DFT results

1. LiZnN [F-43m]: LDA GH 101.8 GPa, VRH Young's modulus 245.8 GPa, C11 314.8 GPa, C12 52.42 GPa, C44 85.83 GPa
2. AlBN₂ [P4̄m2, No. 115]: PBE GH 177.6 GPa, VRH Young's modulus 433.2 GPa, highest zone-center phonon frequency of the computed cell 927.1 cm^-1, Poisson's ratio νH in the Hill approximation 0.220, polycrystalline P-wave velocity 12.18 km s⁻¹, speed of sound (shear waves, polycrystal) 7.296 km s⁻¹
3. NaCl-type HRb: PET-OMAD-S (machine-learned potential) GH 9.05 GPa, VRH Young's modulus 22.69 GPa, C11 30.85 GPa, C12 7.51 GPa, C44 7.63 GPa, highest zone-center phonon frequency of the computed cell 697.1 cm^-1
4. delafossite CuInO₂: PBEsol GH 37.27 GPa, VRH Young's modulus 102.4 GPa, C11 178.7 GPa, C12 77.71 GPa, C13 109.9 GPa
5. C₂HfTa [P3̄m1, No. 164]: PET-OMAD-S (machine-learned potential) GH 148.8 GPa, VRH Young's modulus 373.2 GPa, C11 446.6 GPa, C12 104.6 GPa, C13 154.8 GPa, C33 586.3 GPa; vs observed: C2HfTa (alloy, Fm-3m): Young's modulus = 549 GPa (95.7% dense)
6. zircon-type LuO₄V: PBEsol GH 54.86 GPa, VRH Young's modulus 146.4 GPa, C11 268.5 GPa, C12 56.19 GPa, C13 93.02 GPa
7. InN₂Sc [R3̄m, No. 166]: MACE-MPA-0 (machine-learned potential) GH 93.87 GPa, VRH Young's modulus 235.1 GPa, C11 338.1 GPa, C12 111.2 GPa, C13 72.12 GPa, C33 257.2 GPa
8. pyrite-type OsSe₂: PET-OMAD-S (machine-learned potential) GH 98.45 GPa, VRH Young's modulus 244.9 GPa, C11 325.1 GPa, C12 76.72 GPa, C44 84.25 GPa, Poisson's ratio νH in the Hill approximation 0.244